L12 CuAu3, biaxially strained by -2% in the (110) plane
functional: GGA-PBEsol
atomic volume: 16 Å^3/atom
measured: unstrained CuAu3 (Pm-3m): volume 15.58 Å³/atom (diffraction)